First-principles data

sulfur (C2/c), at 8 GPa
functional: HSE06+D3
volume: 19.2 Å³/atom
expt.: S (Fddd) at ambient pressure: volume 25.76 Å³/atom (298 K, diffraction)

Pb2ZnTe3 (Immm)
functional: SevenNet-0 (machine-learned potential)
volume: 31.6 Å³/atom

MnGe2 (P4/mmm), FM
functional: r2SCAN
remark: doubtful
volume: 16.4 Å³/atom

SrY2S3 (P-3m1), initial structure: P-3m1, variant 1
functional: PBEsol
volume: 22.0 Å³/atom

ordered Sn0.5Ge0.5 (P63mc)
functional: TPSS
volume: 28.6 Å³/atom

Fe3RhPt2 (P3m1)
functional: PBEsol
volume: 13.3 Å³/atom

ordered BiTa0.5Nb0.5O4 (P2/c)
functional: SevenNet-l3i5+D3(BJ) (machine-learned potential)
volume: 15.8 Å³/atom

SrAg2GeS3Se (P2)
functional: PBEsol
volume: 22.5 Å³/atom

PdTe (Fm-3m)
functional: PET-OMAD-S (machine-learned potential)
volume: 21.0 Å³/atom
expt.: PdTe (P63/mmc): volume 21.17 Å³/atom (diffraction)

Ti6C2O (P42/mnm)
functional: r2SCAN
volume: 12.8 Å³/atom

K4WO5 (I4)
functional: SevenNet-l3i5 (machine-learned potential)
volume: 18.9 Å³/atom

MgCdZn2Te4 (P3m1)
functional: HSE12
volume: 31.5 Å³/atom

BaVO2H (P4/mmm)
functional: HSE06
volume: 12.4 Å³/atom

ordered Ba0.5Ca0.5Pb2 (Pnma), +1.5% isotropic strain within the (010) plane
functional: HSE06
volume: 34.6 Å³/atom

CuMoFe2Pt4 (P4/mmm), +1.5% isotropic strain within the (001) plane
functional: CHGNet 0.3.0 (machine-learned potential)
volume: 14.4 Å³/atom

hexachlorobenzene (P21/c)
functional: PET-OMat-S+D3(BJ) (machine-learned potential)
volume: 18.8 Å³/atom

ordered Mg0.25Zn0.75Se (P-43m)
functional: r2SCAN+SOC
volume: 23.6 Å³/atom

Sc4AlC2Pb (P-6m2)
functional: PET-OMAD-S (machine-learned potential)
volume: 17.8 Å³/atom

W5Ta (P4/mmm)
functional: EAM (force field)
volume: 16.1 Å³/atom

Na2CO3 (P21/m)
functional: r2SCAN
volume: 11.9 Å³/atom
expt.: Na2CO3 (C2/m): volume 11.52 Å³/atom (diffraction)

RhPtAgAl (F-43m), at 15 GPa
functional: r2SCAN
volume: 14.1 Å³/atom

fcc copper, uniaxially strained by +3% along [001]
functional: PBEsol
volume: 11.5 Å³/atom
expt.: unstrained Cu (Fm-3m): volume 11.81 Å³/atom (diffraction)

AuHgGa2 (Cmcm)
functional: PET-OMat-S (machine-learned potential)
volume: 20.7 Å³/atom

CaZrSiGeO7 (P1), -1.6% biaxial strain in the (001) plane
functional: PBEsol
volume: 12.7 Å³/atom

CsKPdSi2 (P-6m2)
functional: HSE06
volume: 41.7 Å³/atom

Ga5NPAs3 (Cm), at 4 GPa
functional: GFN1-xTB (tight binding)
volume: 19.9 Å³/atom

TaFeTe2 (P3m1), uud spin arrangement
functional: rVV10
volume: 24.9 Å³/atom

NiZnC4N4 (P42/mcm), at 9 GPa
functional: PET-OMat-S (machine-learned potential)
volume: 13.8 Å³/atom

PuOs2Ge2 (I4/mmm)
functional: PBEsol
volume: 17.4 Å³/atom

YZnSn (P63/mmc)
functional: PBEsol
volume: 22.3 Å³/atom

neptunium disilicide (C2/c), uniaxially strained by +2.4% along [010]
functional: MACE-MPA-0 (machine-learned potential)
volume: 18.6 Å³/atom

sodium lanthanum titanate (P4/mmm), -1% isotropic strain within the (100) plane
functional: r2SCAN
volume: 11.5 Å³/atom